HgV2P4O14 (space group #2), -1% biaxial strain in the (010) plane by r2SCAN => mean atomic volume 12.1 Å³ per atom; vs measured: unstrained HgV2P4O14 (P-1): volume = 12.29 Å³/atom (diffraction)
MnO2 (space group #102), -2% biaxial strain in the (001) plane by PBE => effective mass of electrons 1.18 mₑ
Ag6InSi (space group #123), +0.5% biaxial strain in the (001) plane by PBE => calculated band gap 0.00 eV
GaAlWO6 (space group P-421m), +1% biaxial strain in the (001) plane by SevenNet-0+D3(BJ) (machine-learned potential) => total energy per atom referenced to zero strain 2.099 meV/atom, average in-plane normal stress (+ tensile, − compressive) 3.215 GPa
Ti4C3N (space group #166), -1.2% biaxial strain in the (0001) plane by PBEsol => mean atomic volume 9.6 Å³ per atom
ordered Hf0.5Zr0.5SnO4 (space group #3) by MACE-MPA-0 (machine-learned potential) => wavenumber of the lowest-lying optical phonon at the Brillouin zone centre (negative if imaginary) 107.8 cm-1
AgYF2I2 (space group #160) by PBE+D3(BJ) => hole effective mass mh* harmonically averaged over directions 0.682 mₑ
CoNi4Si10 (space group #87), -2% biaxial strain in the (001) plane by r2SCAN => N(E) within ~0.4 eV of EF 0.182 states/eV per atom, average in-plane normal stress (+ tensile, − compressive) -4.973 GPa
As2S3, isolated sheet by RPBE+D3 => VBM depth below vacuum 5.52 eV
Rh2CdSn (space group Fm-3m), at 2.5 GPa by PBEsol => N(E) within ~0.2 eV of EF 0.602 states/eV per atom, average electron speed at the Fermi level 3.830 10⁵ m/s
TiSiC2 (space group #186) by PET-OMat-S (machine-learned potential) => incompressibility 173 GPa
Nb3WO8 (space group #65), +0.75% biaxial strain in the (100) plane by PBEsol => calculated band gap 0.00 eV
ordered Sn2.5Ge0.5C2 (space group #160) by SevenNet-0 (machine-learned potential) => mean atomic volume 18.4 Å³ per atom
RbPb2PBr2 (space group #187), -2% biaxial strain in the (0001) plane by PET-MAD-S 1.6 (machine-learned potential) => total energy per atom referenced to zero strain 4.100 meV/atom, average in-plane normal stress (+ tensile, − compressive) -1.038 GPa
MnZnO2 (space group #156), +1.5% biaxial strain in the (0001) plane by SevenNet-l3i5 (machine-learned potential) => mean atomic volume 13.4 Å³ per atom
Ga3Al3As5P (space group #156) by GFN1-xTB (tight binding) => mean atomic volume 22.6 Å³ per atom
CaGa2Al2 (space group #12) by PBEsol => average nearest-neighbor distance at the 16-coordinate Ca site 3.392 Å
BeS2 (space group #66) by PBE+D3 => calculated band gap 1.10 eV
CuBiAsCl (space group #160), at 1 GPa by RPBE => calculated smallest valence-to-conduction band gap at the same k-point 0.514 eV
Mn6ZnSnC2 (space group P4/mmm) by PW91 => N(E) within ~0.2 eV of EF 0.818 states/eV per atom, spin polarisation of the electronic states near the Fermi level -37.50 %, largest on-site spin moment 1.667 Bohr magnetons
InTe (space group #12) by LDA (remark: doubtful: it includes the strain energy of another functional's geometry) => E − E(P-6m2) 7.10 meV/atom
NiO2 (space group Cmcm) by r2SCAN+rVV10 => mean atomic volume 8.8 Å³ per atom
GaB2N3 (space group #42) by r2SCAN+rVV10 => hole effective mass mh* harmonically averaged over directions 1.094 mₑ
SrGa2 (space group #191), -4.5% uniaxial strain along [1-100] by rev-vdW-DF2 => wavenumber of the lowest-lying optical phonon at the Brillouin zone centre (negative if imaginary) 61.58 cm-1